Simulation summary

Cd1 Sn1 Te2 (P3m1), -1.5% biaxial strain parallel to (0001) by HSE06 → theoretical band gap 0.47 eV
Li1 N1 Sr2 Te1 (P4/mmm), constrained to the LiCa2NTe lattice by optB86b-vdW → theoretical band gap 0.00 eV
Al4 Ir5 Mo2 Ru1 (I4/mmm) by BEEF-vdW → theoretical band gap 0.00 eV
Y2Sc4In2PN (I4/mmm) by MS-B86bl → theoretical band gap 0.00 eV
ordered Sr1.75Ca0.25N (R3m) by HSE06 → theoretical band gap 0.00 eV
Zn5S2Se3 (Imm2), +2.4% uniaxial strain along [010] by r²SCAN50 → theoretical band gap 5.19 eV [expt.: ZnS0.4Se0.6 (alloy, F-43m): band gap 2.83 eV (film, optical transmittance)]
Al2 Mo1 (Cmmm) by WC → theoretical band gap 0.00 eV [expt.: Al2 Mo1 (phase not stated): band gap 0 eV (metallic, no gap)]
ordered Ba0.25Sr0.25Ca0.5S2 (P2) by DD-r²SCANH → theoretical band gap 3.36 eV
ordered BeMg0.5Hg0.5Se2 (I-4), constrained to the Be2CdHgSe4 lattice by HSE06 → theoretical band gap 2.53 eV
Ba1 N2 Sn1 (I-42d) by PBEsol+D3(BJ)-ATM → theoretical band gap 1.55 eV
Cu2 Ge1 La2 Zn1 (P-6m2) by HSE06 → theoretical band gap 0.00 eV
ZnPbTe2 (P-4m2) by HSE06 → theoretical band gap 0.83 eV
TaCoIrAl (Pmmm) by PBEsol+SOC → theoretical band gap 0.00 eV
As2 Ba1 Cu2 La1 (P-3m1) by HSE06 → theoretical band gap 0.00 eV
zinc-blende beryllia by DD-RSH-CAM → theoretical band gap 10.92 eV [expt.: BeO (P63mc): band gap 10.6 eV]
ruthenium diboride (Pmmn), -1% biaxial strain parallel to (100) by HSE06 → theoretical band gap 0.00 eV [expt.: unstrained RuB2 (Pmmn): band gap 0 eV (a metal, no gap)]
ordered GaP0.25As0.25Sb0.5 (R3m), P = 1.5 GPa by r2SCAN → theoretical band gap 0.00 eV
lutetium sesquiselenide (R-3c) by HSE12 → theoretical band gap 3.19 eV
Mg1 Se2 Te1 Zn2 (Cm) by HSE06 → theoretical band gap 2.42 eV
MgCd2Zn3Te6 (Cm) by r²SCAN+D3(BJ)-ATM → theoretical band gap 1.50 eV
Ag1 Cu1 Ga3 La1 (P-6m2) by PBEsol → theoretical band gap 0.00 eV
V1 W3 (P4/mmm) by r²SCAN+D3(BJ) → theoretical band gap 0.00 eV
r-boron nitride, +1.5% biaxial strain parallel to (0001) by HSE06 → theoretical band gap 5.30 eV [expt.: unstrained BN (3-layer polytype, R3m): optical gap 5.95 eV (8 K, micro-photoluminescence)]
Pt1 Se6 Sn1 Zr1 (Cm) by HSE06+D3(BJ) → theoretical band gap 1.07 eV
TlSbS3 (Cmc21) by r²SCAN+D3(BJ) → theoretical band gap 0.00 eV
Hf1 Zn2 (P6/mmm) by TM → theoretical band gap 0.00 eV [expt.: Hf1 Zn2 (cubic Laves, MgCu2 type, Fd-3m): band gap 0 eV (a metal, no gap)]
rock-salt NaF (Fm-3m), +1.5% biaxial strain in the (111) plane by HSE06 → theoretical band gap 8.48 eV [expt.: unstrained NaF (Fm-3m): band gap 11.5 eV (approximate value)]
Y3AlSb4 (R3m) by HSE06 → theoretical band gap 1.49 eV
Au1 Ir1 Ti4 (P4/mmm), constrained to the Ti4IrCu lattice by PBEsol → theoretical band gap 0.00 eV
BaMgAu2Zn (F222) by vdW-DF → theoretical band gap 0.00 eV
N4 Sc3 Zr1 (Cmmm), constrained to the Sc3TiN4 lattice by HSE06 → theoretical band gap 0.00 eV
Cs3TaO2S2 (Imm2) by DSH → theoretical band gap 5.62 eV